* NiAs-type TiSb in P63/mmc, +3% uniaxial strain along [0001]: SCAN computed E<sub>g</sub> 0.00 eV
* IrCo<sub>2</sub>PtSi<sub>4</sub> in Pm, #6, on the lattice of IrCo2NiSi4: DFT-PBEsol computed E<sub>g</sub> 0.00 eV
* TiTaC<sub>2</sub> in Pmmn, #59, +2.4% uniaxial strain along [100]: r²SCAN+SOC computed E<sub>g</sub> 0.00 eV
* SnBiSbTe<sub>4</sub> in R3m, #160: DFT-HSE06 computed E<sub>g</sub> 0.57 eV
* HfZrO4 in P-4m2, -0.8% biaxial strain in the (001) plane: HSE06@PBE computed E<sub>g</sub> 6.34 eV
* ZrW2Mo in P2/m, at 10 GPa: SCAN computed E<sub>g</sub> 0.00 eV
* BN in F-43m, #216: PBE+SOC computed E<sub>g</sub> 4.47 eV [lab value: band gap = 6.36 eV (zincblende, 298 K)]
* CoAl in P2<sub>1</sub>3, #198, +1.5% biaxial strain in the (111) plane: DFT-PBEsol computed E<sub>g</sub> 0.00 eV [lab value: unstrained CoAl (Pm-3m): band gap = 0 eV (metallic, no gap)]
* ordered K<sub>0.5</sub>Na<sub>0.5</sub>CrSe<sub>2</sub> in C2/m, #12, no spin: HSEsol computed E<sub>g</sub> 0.00 eV
* BiSbS<sub>3</sub>, two-dimensional crystal, +0.75% uniaxial strain in its plane, at right angles to a shortest lattice vector: HSE06@PBE computed E<sub>g</sub> 1.35 eV
* KBe2BO3F2 in R32, at 15 GPa: DFT-r2SCAN computed E<sub>g</sub> 9.12 eV [lab value: KBe2BO3F2 (R32) at ambient pressure: optical gap = 8.43 eV (UV absorption edge)]
* HfSnSe<sub>4</sub>, two-dimensional crystal, +1% biaxial strain in its plane: DFT-PBE computed E<sub>g</sub> 0.00 eV
* CdGeCS in Pmm2, #25, on the lattice of ZnGeCS: rev-vdW-DF2 (remark: doubtful: so small a gap may close between the k-points) computed E<sub>g</sub> 0.07 eV
* Zn<sub>2</sub>HfO<sub>4</sub> in Fd-3m, #227: DFT-PBE computed E<sub>g</sub> 2.54 eV
* AgCuAu<sub>2</sub>Sn<sub>2</sub> in Immm, #71, +1.5% uniaxial strain along [001]: PBE+D3(BJ) computed E<sub>g</sub> 0.00 eV
* ordered In<sub>0.5</sub>Al<sub>0.5</sub>N in P3m1, #156: DFT-HSE06 computed E<sub>g</sub> 2.09 eV [lab value: In0.5Al0.5N (alloy, wurtzite, P63mc): optical gap = 2.56 eV (film, sputtered on sapphire, degenerate n-type 10^20-10^21 cm-3, Burstein-Moss shifted)]